Calculated properties

- Hf2WAl3 (R-3m): GGA-PBEsol density of states N(E) averaged over approximately EF ± 0.2 eV 0.654 states/eV per atom
- ordered Sc0.5In0.5WN3 (Pm), -3% biaxial strain in (100), no Poisson relaxation: vdW-DF3-opt2 E_strained − E_unstrained 27.46 meV atom⁻¹, mean biaxial stress (tension positive) -10.31 GPa
- MgAl2GeN4 (I-42m): HSE06+BSE refractive index at 589 nm including excitonic effects 2.182
- HfPtSi (F-43m), at 7.5 GPa: r²SCAN minimum optical phonon frequency ω_min at the Γ point (imaginary modes negative) 197.4 1/cm, mean phonon thermal conductivity κph at a temperature of 300 K 31.66 W/m·K, orientation-averaged phonon thermal conductivity at room temperature for isotopically pure material 32.95 W/m·K
- ZrPt2S4Se2 (Cm): HSE (remark: doubtful: the cells may differ in a second way, such as a distortion that only some of them made, so their differences needn't come from the stated change) calculated E_gap 1.4 eV
- LuScAl2O6 (R3): r2SCAN+D3(BJ)-ATM Γ-point frequency of the computational cell's topmost phonon branch 749.3 1/cm, excess enthalpy over a mechanical mixture of R3 LuSc3O6 and R3 LuAl3O6 -24.37 meV atom⁻¹
- W3Ir5 (Amm2): r²SCAN density of states N(E) averaged over approximately EF ± 0.2 eV 0.523 states/eV per atom
- Au2ZnGeS4 (I-42m): r²SCAN average volume per atom 21 Å^3/atom
- SrMgAu5 (I-4m2): HSE calculated E_gap 0.0 eV
- ordered Cs0.25Rb0.5K0.25H (P4/mmm), -3% (001) biaxial strain: revTPSS average volume per atom 26 Å^3/atom
- Ba3Lu4O9 (R3), +1.2% (10-10) biaxial strain: r²SCAN c lattice constant 25.16 Å, theoretical density 7.948 g/cm³, average nearest-neighbor distance ⟨dNN⟩ 2.279 Å, minimum distance from O to its nearest neighbors 2.160 Å, longest O–X distance (X = first-shell neighbor) 2.375 Å, strain perpendicular to the (10-10) plane -0.825 % [experiment: unstrained Ba3Lu4O9 (R3): a = 6.03, c = 24.753 Å (diffraction)]
- CsPSSe2 (Immm): r²SCAN average volume per atom 34 Å^3/atom
- La2Pd2PSbO2 (P4mm): optPBE-vdW average volume per atom 20 Å^3/atom
- MgCd2STe2 (I-4m2): PET-OMAD-S (machine-learned potential) incompressibility 43 GPa
- InAl5N4As2 (R3), +0.8% biaxial strain in the (0001) plane: GW (G0W0@r2SCAN) calculated lowest direct bandgap 2.700 eV
- LaPd2Ga (R-3m), on the lattice of LaNi2Ga: r²SCAN density of states N(E) averaged over approximately EF ± 0.2 eV 0.566 states/eV per atom, average Fermi velocity 5.172 10⁵ m/s
- potassium dichloroargentate (P-4m2): PET-MAD-S 1.6 (machine-learned potential) (remark: doubtful; without LO-TO splitting) top zone-centre optical mode 216 1/cm
- HgGa4Sb4S (R3m), lattice fixed to that of HgIn4Sb4S: HSE calculated E_gap 0.0 eV
- Li2AcGaSe3S (Cm): r²SCAN calculated E_gap 2.4 eV
- MoCoRh5Pb (Pmmm): DFT-LDA average volume per atom 14 Å^3/atom
- TiNbZn2 (P4/mmm): HSE12 density of states N(E) averaged over approximately EF ± 0.2 eV 0.419 states/eV per atom, average Fermi velocity 5.766 10⁵ m/s, G_VRH 73.70 GPa, aggregate Young's modulus Y (VRH) 187.4 GPa, c11 208.4 GPa, c12 102.9 GPa
- Mg6Ag2Pd (P-3m1), on the lattice of Mg6Rh2Pd: DFT-LDA density of states N(E) averaged over approximately EF ± 0.2 eV 0.283 states/eV per atom
- LaAlS2 (Pmn21): HISS (remark: doubtful) hole effective mass mh* harmonically averaged over directions 0.770 m_e
- Li2CsI3 (P-4m2), at 4 GPa: PBEsol+D3(BJ) average volume per atom 30 Å^3/atom